HSE predicts that rhombohedral Ta₂W₄Ti [R3̄m, no. 166] has a C33 of 415.5 GPa, a C44 of 77.65 GPa, a ν_VRH of 0.343, a longitudinal wave velocity of the polycrystalline aggregate of 4.751 km/s, a polycrystalline transverse sound velocity of 2.322 km/s and a Debye temperature from elastic constants of 305.6 K.
GGA-PBEsol predicts that cubic TaNbMo₂ [Fm3̄m, no. 225] (remark: without LO-TO splitting) has a maximum zone-center phonon frequency (no LO-TO splitting) of 250 1/cm.
Stillinger-Weber (force field) predicts that Zn2SeS [P-4m2] (4 + 4 superlattice) has a volume per atom of 21 Å3/atom.
r²SCAN predicts that rhombohedral Ba₂AuAs [R3m, no. 160] has a lowest Γ-point phonon frequency excluding acoustic modes (imaginary reported as negative) of 47.89 1/cm, a lattice thermal conductivity at room temperature, averaged over x, y and z of 0.940 W/m·K, a κ_L (⊥ c, 300 K) of 1.050 W/m·K, a lattice thermal conductivity κ_L along c at room temperature of 0.720 W/m·K and an orientation-averaged phonon thermal conductivity at room temperature for isotopically pure material of 0.940 W/m·K.
HSE predicts that trigonal Mg₃Mn₃Se₄Te₂ [P3m1, no. 156] (remark: not the ground state) has a volume per atom of 29 Å3/atom.
GW (G0W0@HSE06) gives monoclinic GaAlS₂Se [Cm, no. 8] a calculated band gap of 3.7 eV.
r²SCAN+rVV10 predicts that LiCaN [P42/mmc] has a formation energy from the elements of -0.8 eV per atom. Experimentally, LiCaN (Pnma) has a formation enthalpy of -217 kJ/mol, or -0.749 eV/atom (powder, high-temperature oxide melt drop solution calorimetry).
WC gives orthorhombic VZn₃ [Cmcm, no. 63] an electronic density of states near the Fermi level (within about 0.2 eV) of 0.596 states/eV per atom, a spin polarization around the Fermi energy of -20.20 % and a maximum spin magnetic moment on a single atom of 0.617 μB.